According to DFT (r2SCAN), Zn2SnGeAs4 [I-4] (remark: without LO-TO splitting) has a highest phonon wavenumber at q = 0 (without LO–TO splitting) of 257 cm-1.
According to DFT (PBEsol), Na2GeMoN4 [No. 82] (remark: without LO-TO splitting) has a highest phonon wavenumber at q = 0 (without LO–TO splitting) of 959 cm-1.
According to r2SCAN+D3(BJ), HfPt2S2Se4 [No. 12] (remark: without LO-TO splitting) has a highest phonon wavenumber at q = 0 (without LO–TO splitting) of 325 cm-1.
According to PET-OMat-S (machine-learned potential), Ca3S2Te [No. 164] ((0001) biaxial strain, ε = -2.25%) (remark: without LO-TO splitting) has a highest phonon wavenumber at q = 0 (without LO–TO splitting) of 299 cm-1.
At the WC level, BaYB2O6 [No. 148] (remark: without LO-TO splitting) shows a highest phonon wavenumber at q = 0 (without LO–TO splitting) of 1246 cm-1.
According to hybrid DFT (HSE06), WMoIrNi [Pmmm] (remark: without LO-TO splitting) has a highest phonon wavenumber at q = 0 (without LO–TO splitting) of 234 cm-1.
According to DFT (r2SCAN), SrTiN2 [No. 129] (remark: without LO-TO splitting) has a highest phonon wavenumber at q = 0 (without LO–TO splitting) of 827 cm-1.
At the DFT (PBEsol) level, PtGe2 [No. 58] ((001) biaxial strain, ε = +2%) (remark: without LO-TO splitting) shows a highest phonon wavenumber at q = 0 (without LO–TO splitting) of 242 cm-1.
At the SevenNet-l3i5 (machine-learned potential) level, LaRu2Zn3 [No. 191] (remark: without LO-TO splitting) shows a highest phonon wavenumber at q = 0 (without LO–TO splitting) of 250 cm-1.
At the DFT (PBEsol) level, W3Si4 [I4/mmm] (+2.25% shear strain between [110] and [001]) (remark: without LO-TO splitting) shows a highest phonon wavenumber at q = 0 (without LO–TO splitting) of 440 cm-1.
According to DFT (PBEsol), Cs2SiS3 [C2/m] (-0.75% uniaxial strain along [010]) (remark: without LO-TO splitting) has a highest phonon wavenumber at q = 0 (without LO–TO splitting) of 574 cm-1.
According to DFT (PBEsol), NaCdPTe4 [No. 82] (remark: without LO-TO splitting) has a highest phonon wavenumber at q = 0 (without LO–TO splitting) of 353 cm-1.
At the DFT (r2SCAN) level, V3Te [No. 223] (remark: without LO-TO splitting) shows a highest phonon wavenumber at q = 0 (without LO–TO splitting) of 291 cm-1.
At the MACE-MPA-0 (machine-learned potential) level, MgCd3Te4 [P3m1] (remark: without LO-TO splitting) shows a highest phonon wavenumber at q = 0 (without LO–TO splitting) of 237 cm-1.
At the DFT (PBEsol) level, Nb2VMn3 [P4/mmm] (+2% biaxial strain in the (110) plane) (remark: without LO-TO splitting) shows a highest phonon wavenumber at q = 0 (without LO–TO splitting) of 323 cm-1.
At the PET-OMat-S (machine-learned potential) level, KAuS3 [No. 15] (remark: without LO-TO splitting) shows a highest phonon wavenumber at q = 0 (without LO–TO splitting) of 420 cm-1.
According to BLYP, NaScCdCl6 [No. 143] (remark: without LO-TO splitting) has a highest phonon wavenumber at q = 0 (without LO–TO splitting) of 281 cm-1.
According to DFT (r2SCAN), V2N [No. 58] (remark: without LO-TO splitting) has a highest phonon wavenumber at q = 0 (without LO–TO splitting) of 645 cm-1.
According to DFT (PBEsol), AuBr3 [No. 166] (remark: without LO-TO splitting) has a highest phonon wavenumber at q = 0 (without LO–TO splitting) of 165 cm-1.
At the hybrid DFT (HSE06) level, TaAu [No. 129] (remark: without LO-TO splitting) shows a highest phonon wavenumber at q = 0 (without LO–TO splitting) of 184 cm-1.
At the DFT (PBEsol) level, CuPt-ordered GaAs0.5P0.5 (remark: without LO-TO splitting) shows a highest phonon wavenumber at q = 0 (without LO–TO splitting) of 351 cm-1.
At the DFT (PBEsol) level, B19 VPt (ε_[010] = +0.8%, uniaxial) (remark: without LO-TO splitting) shows a highest phonon wavenumber at q = 0 (without LO–TO splitting) of 264 cm-1.
At the PET-OMat-S (machine-learned potential) level, TiTa2Mo [No. 225] (remark: without LO-TO splitting) shows a highest phonon wavenumber at q = 0 (without LO–TO splitting) of 223 cm-1.
According to rVV10, CuAlCOCl4 [No. 2] (ε_[100] = +1%, uniaxial) (remark: without LO-TO splitting) has a highest phonon wavenumber at q = 0 (without LO–TO splitting) of 2078 cm-1.
At the DFT (r2SCAN) level, Mg2Lu2Zr [I4/mmm] (remark: without LO-TO splitting) shows a highest phonon wavenumber at q = 0 (without LO–TO splitting) of 241 cm-1.
According to DFT (PBEsol), rhombohedral NiF3 [No. 167] (remark: without LO-TO splitting) has a highest phonon wavenumber at q = 0 (without LO–TO splitting) of 560 cm-1.
At the hybrid DFT (HSE06) level, Al2PSb [R3m] (+1.5% uniaxial strain along [0001]) (remark: without LO-TO splitting) shows a highest phonon wavenumber at q = 0 (without LO–TO splitting) of 431 cm-1.
According to DFT (PBEsol), Hf4Al [No. 87] (remark: without LO-TO splitting) has a highest phonon wavenumber at q = 0 (without LO–TO splitting) of 244 cm-1.
At the DFT (PBEsol) level, CdO [F-43m] (at 6 GPa) (remark: without LO-TO splitting) shows a highest phonon wavenumber at q = 0 (without LO–TO splitting) of 374 cm-1. As measured, CdO (rocksalt, Fm-3m) at ambient pressure has a highest zone-centre phonon of 262 cm⁻¹ (infrared measurements).
At the DFT (r2SCAN) level, K5H4Cl [Immm] (remark: without LO-TO splitting) shows a highest phonon wavenumber at q = 0 (without LO–TO splitting) of 735 cm-1.
At the DFT (PBEsol) level, LuMoO4Br [No. 2] (ε_[001] = -1.6%, uniaxial) (remark: without LO-TO splitting) shows a highest phonon wavenumber at q = 0 (without LO–TO splitting) of 946 cm-1.
According to EAM (force field), MgZr2Au3 [No. 123] (remark: doubtful: it relaxed to a cell whose proportions differ from the given one's by over 8%; without LO-TO splitting) has a highest phonon wavenumber at q = 0 (without LO–TO splitting) of 222 cm-1.